| Compound | Space group | Case | measured | Theory | Remark | Result |
|---|---|---|---|---|---|---|
| Ta2B | I4/mcm | - | volume = 13.56 Å³/atom (diffraction) | GGA-PBEsol | - | mean atomic volume 13.4 A^3/atom |
| Y2CoNi4Si3 | P-4m2 | at 6 GPa | - | TASK | - | density of electronic states g(E) within roughly 0.2 eV on either side of the Fermi level 0.552 states/eV per atom; spin polarization ratio near the Fermi energy -20.92 %; maximum atom-resolved spin moment 1.969 μ_B |
| RhCu2Al4 | Cmmm | -2% biaxial strain in the (001) plane | - | r²SCAN | doubtful | strain energy 10.75 meV atom⁻¹ |
| Nb2PtLi3 | Pmm2 | - | - | GGA-PBEsol | - | density of electronic states g(E) within roughly 0.2 eV on either side of the Fermi level 0.586 states/eV per atom |
| LaIrSbO6 | P312 | - | - | GGA-PBEsol | - | density of electronic states g(E) within roughly 0.2 eV on either side of the Fermi level 0.547 states/eV per atom; spin polarization ratio near the Fermi energy -76.77 %; maximum atom-resolved spin moment 0.619 μ_B |
| HfZr5O6 | P-62m | - | - | GGA-PBEsol | - | ΔHf -2.78 eV atom⁻¹ |
| Hg2Zn5O7 | I-4m2 | - | - | HSE | - | mean atomic volume 13.3 A^3/atom |
| Sr2TaO4 | I4/mmm | - | - | WC | - | theoretical band gap 0.00 eV |
| Li3NiO2 | P4_2/mnm | - | - | GGA-PBEsol | - | magnetization M 0.17 μB/atom |
| Nb8Au | I4/mmm | -1% biaxial strain in the (001) plane | - | HSE12s | - | theoretical band gap 0.00 eV |
| Ti5Te6Se2 | C2/m | - | - | HSE | doubtful: the run may have ended in a false, metastable or unconverged electronic or spin state | maximum atom-resolved spin moment 0.509 μ_B |
| MgY2Cu2 | P4/mbm | - | - | r2SCAN+D3(BJ) | - | density of electronic states g(E) within roughly 0.2 eV on either side of the Fermi level 0.977 states/eV per atom |
| CoNi3Cu4 | R3m | - | - | GGA-PBEsol | - | mean atomic volume 10.8 A^3/atom |
| ordered AgIn0.5Ga0.5O2 | P-3m1 | - | - | mBJ | - | theoretical band gap 1.45 eV |
| Fe3As2O8 | P-1 | +1% biaxial strain in the (001) plane | - | HSE | - | mean atomic volume 13.0 A^3/atom |
| Pt3AgAu | Cm | Cm order | - | N12 | doubtful: it includes the strain energy of another functional's geometry | ΔHf 0.00 eV atom⁻¹ |
| NbMoTi2O8 | C222 | - | - | r²SCAN | - | mean atomic volume 12.3 A^3/atom |
| ZrCr2AlC2 | P6_3/mmc | on the lattice of TiCr2AlC2 | - | PBEsol+DMFT | - | largest persistent d-electron local moment in the paramagnet 0.629 μ_B; largest instantaneous d-electron local moment 2.011 μ_B; quasiparticle mass enhancement 1.605 |
| rock-salt TaC | Fm-3m | - | shear modulus = 221 GPa, Young's modulus = 560 GPa, C11 = 550 GPa (B1, single crystal, neutron data), C12 = 150 GPa (B1, single crystal, neutron data) | WC | - | density of electronic states g(E) within roughly 0.2 eV on either side of the Fermi level 0.313 states/eV per atom; mean Fermi velocity ⟨vF⟩ 9.496 10⁵ m/s; isotropic shear modulus μ (Hill approximation) 230.1 GPa; aggregate Young's modulus Y (VRH) 564.6 GPa; c11 773.4 GPa; c12 130.0 GPa |
| ordered TiS0.5Te0.75Se0.75 | Pm | - | - | HSE | doubtful: it includes the strain energy of another functional's geometry | ΔHf -1.05 eV atom⁻¹ |
| TiNbNi2Zn2 | P-3m1 | - | - | AM05 | - | density of electronic states g(E) within roughly 0.2 eV on either side of the Fermi level 0.479 states/eV per atom |
| HfSTe | P21/m | - | - | PET-MAD-S 1.6 (machine-learned potential) | doubtful: it includes the strain energy of another functional's geometry | ΔHf -1.42 eV atom⁻¹ |
| NpIr2Ge2 | I4/mmm | - | - | GGA-PBEsol | - | magnetization M 0.81 μB/atom |
| perovskite LaInO3 | - | - | - | GGA-PBEsol | - | theoretical band gap 2.87 eV |